{"compound": "Heusler Rh2CuSn", "space_group": "Fm-3m", "method": "TM", "DOS within ~0.2 eV of E_F [states/eV per atom]": 0.403, "average electron speed at the Fermi level [10⁵ m/s]": 5.149}
{"compound": "monoclinic Ti4MoWC4", "space_group": "Pm, No. 6", "system": "-0.75% biaxial strain parallel to (001)", "method": "hybrid DFT (HSE06)", "DOS within ~0.2 eV of E_F [states/eV per atom]": 0.182, "strain energy E_s [meV atom⁻¹]": 2.126, "average in-plane stress (σ_xx + σ_yy)/2 (tensile > 0) [GPa]": -4.205}
{"compound": "monoclinic Mg3CuS3Se", "space_group": "Cm, No. 8", "system": "at the lattice parameters of Mg3CdS3Se", "method": "DFT-LDA", "DOS within ~0.2 eV of E_F [states/eV per atom]": 0.558}
{"compound": "Cr3Ge", "space_group": "Pm-3n", "method": "v2-sregTM", "DOS within ~0.2 eV of E_F [states/eV per atom]": 0.772}
{"compound": "AgAuSn", "space_group": "F-43m", "method": "DFT-LDA", "DOS within ~0.2 eV of E_F [states/eV per atom]": 0.379, "average electron speed at the Fermi level [10⁵ m/s]": 10.72}
{"compound": "orthorhombic LaYCu2Al6", "space_group": "Amm2, No. 38", "system": "at the lattice parameters of LaYCu2In6", "method": "hybrid DFT (HSE06)", "DOS within ~0.2 eV of E_F [states/eV per atom]": 0.215}
{"compound": "B2 RuAl", "space_group": "Pm-3m", "method": "DFT (PBEsol)", "DOS within ~0.2 eV of E_F [states/eV per atom]": 0.780, "average electron speed at the Fermi level [10⁵ m/s]": 5.672, "Hill shear modulus [GPa]": 115.6, "Young's modulus (Voigt–Reuss–Hill average) [GPa]": 295.4, "stiffness matrix element C11 [GPa]": 340.9, "stiffness matrix element C12 [GPa]": 161.4, "measured": "shear modulus = 106 GPa (polycrystal, experimental column of Table 8), Young's modulus = 271 GPa (polycrystal, experimental column of Table 8)"}
{"compound": "rhombohedral CaRuPb2O6", "space_group": "R-3, No. 148", "method": "OFR2", "DOS within ~0.2 eV of E_F [states/eV per atom]": 0.289, "spin polarization ratio near the Fermi energy [%]": 40.22, "maximum local spin moment [μB]": 1.264}
{"compound": "Co2ZnGe2", "space_group": "P-3m1", "method": "HISS", "DOS within ~0.2 eV of E_F [states/eV per atom]": 0.354}
{"compound": "orthorhombic TiMo3", "space_group": "Immm, No. 71", "method": "DFT (r2SCAN)", "DOS within ~0.2 eV of E_F [states/eV per atom]": 0.622, "average electron speed at the Fermi level [10⁵ m/s]": 5.152}
{"compound": "tetragonal Sc3ZrAs2", "space_group": "P-4m2, No. 115", "method": "HSEsol+SOC", "DOS within ~0.2 eV of E_F [states/eV per atom]": 0.523}
{"compound": "trigonal NiTiAl2", "space_group": "P3m1, No. 156", "method": "hybrid DFT (HSE06)", "DOS within ~0.2 eV of E_F [states/eV per atom]": 0.453, "average electron speed at the Fermi level [10⁵ m/s]": 2.584, "Hill shear modulus [GPa]": 27.01, "Young's modulus (Voigt–Reuss–Hill average) [GPa]": 75.25, "stiffness matrix element C11 [GPa]": 185.9, "stiffness matrix element C12 [GPa]": 85.61}
{"compound": "half-Heusler LuPtBi", "space_group": "F-43m", "method": "hybrid DFT (HSE06)", "DOS within ~0.2 eV of E_F [states/eV per atom]": 0.029}
{"compound": "orthorhombic ScIr2CuB2", "space_group": "Cmmm, No. 65", "method": "optB86b-vdW", "DOS within ~0.2 eV of E_F [states/eV per atom]": 0.514}
{"compound": "Cu3Te2", "space_group": "P-3m1", "method": "r2SCAN+D4", "DOS within ~0.2 eV of E_F [states/eV per atom]": 0.335}
{"compound": "tetragonal Ca2AuCu", "space_group": "P4/mmm, No. 123", "method": "DFT-LDA", "DOS within ~0.2 eV of E_F [states/eV per atom]": 0.644, "average electron speed at the Fermi level [10⁵ m/s]": 6.465}
{"compound": "monoclinic Zr2VCN", "space_group": "C2, No. 5", "method": "DFT (r2SCAN)", "DOS within ~0.2 eV of E_F [states/eV per atom]": 0.426}
{"compound": "Ti2Cr", "space_group": "Cmcm", "system": "+2.4% uniaxial strain along [010]", "method": "DFT-LDA", "DOS within ~0.2 eV of E_F [states/eV per atom]": 1.542}
{"compound": "In4Sb3Se", "space_group": "Pmm2", "method": "DFT (r2SCAN)", "DOS within ~0.2 eV of E_F [states/eV per atom]": 0.426}
{"compound": "Hf2CuNi", "space_group": "Amm2", "system": "on the lattice of Hf2PtNi", "method": "DFT-LDA", "DOS within ~0.2 eV of E_F [states/eV per atom]": 1.042, "average electron speed at the Fermi level [10⁵ m/s]": 2.205}
{"compound": "orthorhombic PdGe2", "space_group": "Pnnm, No. 58", "method": "WC", "DOS within ~0.2 eV of E_F [states/eV per atom]": 0.351}
{"compound": "hexagonal Y3AuAl3Si2", "space_group": "P-62m, No. 189", "method": "hybrid DFT (HSE06)", "DOS within ~0.2 eV of E_F [states/eV per atom]": 0.419, "Hill shear modulus [GPa]": 55.02, "Young's modulus (Voigt–Reuss–Hill average) [GPa]": 137.9, "stiffness matrix element C11 [GPa]": 141.5, "stiffness matrix element C12 [GPa]": 71.50, "stiffness matrix element C13 [GPa]": 57.25}
{"compound": "orthorhombic LaYRu2Co2B4", "space_group": "C222, No. 21", "method": "hybrid DFT (HSE06)", "DOS within ~0.2 eV of E_F [states/eV per atom]": 0.104}
{"compound": "cubic La3SnO", "space_group": "Pm-3m, No. 221", "method": "HLE17", "DOS within ~0.2 eV of E_F [states/eV per atom]": 2.200}